First-principles data

crystal; space group; system; theory; ionization potential (IP) [eV]; observed
chalcopyrite GaLiSe2(110) slab; -; -; r²SCAN+rVV10; 6.27; -
SrB2O4(001) slab; Pbcn; -; r²SCAN+rVV10; 6.15; -
TaMg2BO6(021) slab; Pnma; -; r²SCAN; 6.27; -
Zr2LiN3(2-1-14) slab; P3_112; -; r²SCAN; 4.27; -
Y2Po3(0001) slab; R-3m; -; r²SCAN; 5.54; -
ThTaN3; Cmcm; (130) surface; r²SCAN; 3.46; -
HgBe3Te4; P63mc; (21-30) surface; r²SCAN+rVV10; 5.39; -
1T-SnS2(0001) slab; -; -; r²SCAN+rVV10; 7.08; SnS2 (P-3m1): ionisation energy = 6.44 eV (single crystal, 300 K, slight surface contamination, possible band bending, XPS)
Mg2SnSiP4; Pc; (010) surface; r²SCAN+rVV10; 5.69; -
geikielite (TiMgO3); R-3; (10-14)-oriented surface; r²SCAN; 7.20; -
NbO5P(100) slab; P2_1/c; -; r²SCAN; 9.10; -
WCrSr2O6 double perovskite(100) slab; I4/m; -; r²SCAN; 4.36; -
Mo3Bi2O12(100) slab; Pbcn; -; r²SCAN; 7.61; -
CaB2O4(I); -; (001)-oriented surface; r²SCAN; 6.49; -
Gd3MgHO5; Cmc21; (110) surface; r²SCAN; 4.93; -
Ta3Co3Sb4; I-43d; (110) surface, no spin; r²SCAN+rVV10; 4.72; -
BAsSe3; P21/c; (100) surface; r²SCAN+rVV10; 5.97; -
ZnCu2GeO4(001) slab; I-42d; -; r²SCAN; 4.84; -
CdLi3AsSe(0001) slab; R-3m; -; r²SCAN+rVV10; 3.43; -
LiCrSiO4; Pnma; (010) surface; r²SCAN; 5.43; -
WSc8N10(151) slab; C2/m; -; r²SCAN; 3.99; -
NaCl-type CaSe(100) slab; -; -; r²SCAN+rVV10; 5.01; -
wurtzite MnO(10-10) slab; -; -; r²SCAN+U; 4.12; -
CuY2O4(311) slab; Cmce; -; r²SCAN+U+rVV10; 5.83; -
Al2Mg25O28(10-14) slab; R-3m; -; r²SCAN; 4.62; -
AgSbO3(010) slab; Cmcm; -; r²SCAN; 5.03; -
ThBaAs2(10-14) slab; R-3m; -; r²SCAN; 3.74; -
InK15Rb16O8Cl16(010) slab; Cm; -; r²SCAN+rVV10; 2.74; -
Hf2(CN2)N2; P-3m1; (10-11) surface; r²SCAN+rVV10; 5.75; -
tausonite (TiSrO3); -; (100)-oriented surface; r²SCAN; 4.22; TiSrO3 (cubic perovskite, Pm-3m): ionisation energy = 7.5 eV ((001) face, photoelectron spectroscopy)
C4N4S3(110) slab; Pbcn; -; r²SCAN+rVV10; 6.57; -
TaSr2Na3O6(103) slab; Fddd; -; r²SCAN; 4.05; -